Task: estimate the GGA-PBEsol result for theta-dinickel silicide.
Answer: atomic volume 11 Å^3/atom
Measurements on it find a volume of 10.22 Å³/atom (diffraction).